Simulation summary

## cubic HfO2 in Fm-3m
PET-OMAD-S (machine-learned potential) results
volume: 10.6 Å³/atom
experimental value: volume 11.15 Å³/atom (diffraction)

## β-carborundum, -3% uniaxial strain along [110]
SevenNet-l3i5 (machine-learned potential) results
volume: 10.3 Å³/atom
experimental value: unstrained SiC (F-43m): volume 10.35 Å³/atom (diffraction)

## Hf2CoNi3Si4 in C222
MACE-MPA-0 (machine-learned potential) results
volume: 13.6 Å³/atom

## Tl<sub>2</sub>PrLi in R-3m, No. 166
PBE results
volume: 26.5 Å³/atom

## NiCoGeSi in Pmm2, No. 25, +1.2% biaxial strain in the (010) plane
PET-OMat-S (machine-learned potential) results
remark: doubtful: it relaxed to a cell whose proportions differ from the given one's by over 8%
volume: 12.3 Å³/atom

## InAu7O4 in C2/m, +2% biaxial strain in the (100) plane
TPSS results
volume: 18.7 Å³/atom

## CoInK<sub>2</sub>F<sub>6</sub> in Fm-3m, No. 225
PBE results
volume: 16.1 Å³/atom

## nickel monoxide (NiO) in Fm-3m, No. 225, -1.2% biaxial strain in the (001) plane
rigid-ion Morse (force field) results
remark: not the ground state
volume: 9.0 Å³/atom
experimental value: unstrained NiO (Fm-3m): volume 9.08 Å³/atom (diffraction)

## Al<sub>2</sub>TiLa<sub>3</sub>O<sub>9</sub> in Cmmm, No. 65
MACE-MPA-0 (machine-learned potential) results
volume: 11.5 Å³/atom

## MoIrO<sub>5</sub> in Amm2, No. 38, -2.4% biaxial strain in the (001) plane
PBEsol results
volume: 12.4 Å³/atom

## CdGeAs<sub>4</sub>P<sub>2</sub> in P-6m2, No. 187, at 3 GPa
PBE results
volume: 19.0 Å³/atom

## In2AlGaO6 in Cm, +1.5% biaxial strain in the (001) plane
MACE-MPA-0 (machine-learned potential) results
volume: 12.8 Å³/atom

## palladium (Pd), at 5 GPa
PET-MAD-S 1.6 (machine-learned potential) results
volume: 14.5 Å³/atom
experimental value: Pd (Fm-3m) at ambient pressure: volume 14.71 Å³/atom (diffraction)

## Re<sub>2</sub>YSiC in Cmcm, No. 63, +1% uniaxial strain along [001]
SevenNet-0 (machine-learned potential) results
volume: 15.8 Å³/atom

## V4InC3 in P63/mmc, +1.5% biaxial strain in the (0001) plane
PET-OMAD-S (machine-learned potential) results
volume: 11.0 Å³/atom

## GeSc<sub>2</sub>S<sub>2</sub>Te<sub>2</sub> in I-4m2, No. 119
PET-OMat-S (machine-learned potential) results
volume: 24.9 Å³/atom

## Zn<sub>2</sub>MgO<sub>3</sub> in Imm2, No. 44
PBE results
volume: 12.3 Å³/atom

## Au<sub>3</sub>Co<sub>3</sub>Ru<sub>2</sub> in P4mm, No. 99
MACE-MPA-0 (machine-learned potential) results
volume: 14.5 Å³/atom

## WZrYbO<sub>6</sub> in P4mm, No. 99
PBEsol results
volume: 13.6 Å³/atom

## ordered Mg<sub>0.25</sub>Cd<sub>0.75</sub>S in R3m, No. 160, +0.8% uniaxial strain along [0001]
PBEsol results
volume: 24.3 Å³/atom

## wurtzite indium(III) antimonide
vdW-DF-C09 results
volume: 35.3 Å³/atom
experimental value: InSb (F-43m): volume 33.85 Å³/atom (diffraction)

## WMoN in I41md, -2% uniaxial strain along [110]
PBEsol results
volume: 11.8 Å³/atom

## ordered AlP<sub>0.5</sub>As<sub>0.5</sub> in P-4m2, No. 115
PET-OMAD-S (machine-learned potential) results
volume: 21.6 Å³/atom

## 2H-gallium(III) phosphide, -0.75% biaxial strain in the (0001) plane
PBE+D3 results
volume: 20.7 Å³/atom
experimental value: unstrained GaP (F-43m): volume 20.24 Å³/atom (diffraction)

## orthorhombic perovskite barium titanium oxide
SevenNet-l3i5+D3(BJ) (machine-learned potential) results
volume: 13.1 Å³/atom
experimental value: volume 12.87 Å³/atom (diffraction)

## Al<sub>3</sub>Ga<sub>3</sub>As<sub>5</sub>Sb in P3m1, No. 156, -3% biaxial strain in the (10-10) plane
SevenNet-l3i5 (machine-learned potential) results
volume: 24.0 Å³/atom

## Nb<sub>2</sub>Si<sub>2</sub>Ge<sub>3</sub>C in Fmm2, No. 42
PET-OMat-S (machine-learned potential) results
volume: 17.7 Å³/atom

## HfTi<sub>3</sub>CP<sub>3</sub> in R3m, No. 160, -3% uniaxial strain along [0001]
revPBE results
volume: 14.8 Å³/atom

## Sc<sub>5</sub>GaN<sub>6</sub> in P-6m2, No. 187, +3% uniaxial strain along [0001]
r2SCAN results
volume: 13.3 Å³/atom

## NbLi<sub>3</sub>S<sub>4</sub> in P-43m, No. 215
r2SCAN results
volume: 27.9 Å³/atom

## zirconium mononitride (ZrN) in P6<sub>3</sub>/mmc, No. 194, +1% uniaxial strain along [0001]
r2SCAN results
volume: 12.6 Å³/atom
experimental value: unstrained ZrN (Fm-3m): volume 11.99 Å³/atom (diffraction)

## NbZrSi<sub>2</sub> in Pmc2<sub>1</sub>, No. 26
PET-OMat-S (machine-learned potential) results
volume: 16.6 Å³/atom